rVV10 gives trigonal selenium (+2% uniaxial strain parallel to [0001]) a calculated smallest direct gap of 0.424 eV. Experiment gives unstrained Se (P3221) a smallest direct gap of 1.95 eV (at an unstated temperature). r2SCAN0 gives AgHg₂AlTe₄ (I-42m, #121) (at 1.5 gigapascals) a calculated smallest direct gap of 1.903 eV. evGW0@PBEsol predicts that TeO3 (R-3c) (-3% biaxial strain in the (11-20) plane) has a calculated smallest direct gap of 3.930 eV. hybrid DFT (HSE06) gives GaAl₂As₃ (P3m1, #156) (ε_biax = +1.6% in the (11-20) plane) a calculated smallest direct gap of 1.729 eV. B1WC predicts that Bi₂TlO₄F (C2/m, #12) (keeping the Bi₂InO₄F lattice) has a calculated smallest direct gap of 2.850 eV. hybrid DFT (HSE06) predicts that RaSrSTe (R3m, #160) (+3% uniaxial strain parallel to [0001]) has a calculated smallest direct gap of 2.875 eV. hybrid DFT (HSE06) gives Cs₂AuBr (Fm-3m, #225) a calculated smallest direct gap of 3.751 eV. HSE06+D3(BJ) predicts that C₅P₄ (R3c, #161) has a calculated smallest direct gap of 3.553 eV. hybrid DFT (HSE06) gives ottemannite (tin sesquisulfide) (+1.5% [010] uniaxial strain, lateral dimensions fixed) a calculated smallest direct gap of 1.681 eV, an energy relative to the unstrained cell of 1.476 meV/atom and a uniaxial stress, positive in tension of 1.228 GPa. SOGGA11 gives CaO2 (C2/c) (+2% uniaxial strain along [010]) a calculated smallest direct gap of 3.414 eV. hybrid DFT (HSE06) predicts that silicon disulfide (SiS₂) (P3₂21, #154) (at 1.5 gigapascals) has a calculated smallest direct gap of 3.599 eV. hybrid DFT (HSE06) gives HgZn₇Se₈ (P3m1, #156) (keeping the HgZn₇S₈ lattice) a calculated smallest direct gap of 1.793 eV. GW (G0W0 from PBEsol) predicts that Mg₂HgZn₅Te₈ (P3m1, #156) has a calculated smallest direct gap of 1.369 eV. GW (G0W0 from r2SCAN) gives Cu₂MgSiSe₂Te₂ (C2, #5) a calculated smallest direct gap of 1.547 eV. optB88-vdW gives SrCaTe2 (R-3m) a calculated smallest direct gap of 2.824 eV. hybrid DFT (HSE06) predicts that CaInGeH (P3m1, #156) has a calculated smallest direct gap of 1.577 eV and a hole mass (harmonic mean over directions) of 0.573 m_e.